Calculated properties

1. rhombohedral BiAu5 (space group R32), +0.8% strain applied along the [1-100] axis: PBE+D3 density of states within about 0.2 eV of the Fermi level 0.243 states/eV per atom, energy relative to the unstrained cell 0.024 meV/atom, uniaxial stress, positive in tension 0.029 GPa
2. HfMoN2 (space group P-6): PBE formation energy -1.10 eV/atom
3. monoclinic In4Ag6AuCu (space group Cm): r2SCAN (remark: doubtful: it includes the strain energy of another functional's geometry) formation energy -0.04 eV/atom
4. Ca2Ni6P5 (space group I4/mmm), -1.5% uniaxial strain along [001]: PBEsol lattice constant a 3.843 Å, lattice constant c 23.24 Å, density 5.683 g/cm³, mean distance to the nearest neighbour 2.349 Å, shortest distance from Ca to its first shell of neighbours 2.936 Å, longest distance from Ca to its first shell of neighbours 2.987 Å
5. rhombohedral BiSnSbS4 (space group R3m): rev-vdW-DF2 (remark: doubtful: the gap is so narrow that the bands may be crossed or inverted) theoretical band gap 0.09 eV
6. RbAu3Se2 (space group P-3m1), +2.4% biaxial strain in the (0001) plane: GW (G₀W₀@PBE) theoretical smallest direct gap 2.346 eV
7. cubic nickel (Ni) (space group Im-3m): PBEsol density 9.329 g/cm³, mean distance to the nearest neighbour 2.385 Å, lattice constant a 2.754 Å, mean distance from the Ni site to its 8 nearest neighbours 2.385 Å [experiment: Ni (bcc, Im-3m): a = 2.82 Å (film, for GaAs(001), epitaxial on GaAs(001), grown at 170 K); Ni (fcc, Fm-3m): density = 8.9 g/cm³ (298 K)]
8. tetragonal CdSnSe2 (space group P4mm): LDA (VWN) theoretical band gap 0.00 eV
9. monoclinic Mg5PbS3Se3 (space group Cm), pressurized to 4 GPa: r2SCAN volume 24.3 Å³/atom
10. rutile-type silicon dioxide: SevenNet-0+D3(BJ) (machine-learned potential) volume 7.9 Å³/atom [experiment: volume = 7.77 Å³/atom (diffraction)]
11. SrVS3 (space group P63/mmc): LDA density of states within about 0.2 eV of the Fermi level 0.726 states/eV per atom, spin polarisation near the Fermi level 78.89 %, largest spin moment on one atom 0.740 μB
12. gray selenium, +1% strain applied along the [11-20] axis: PBE+D3+SOC (remark: doubtful: it relaxed to a cell whose proportions differ from the given one's by over 8%) theoretical smallest direct gap 0.295 eV [experiment: unstrained Se (P3221): smallest direct gap = 1.95 eV (at an unstated temperature)]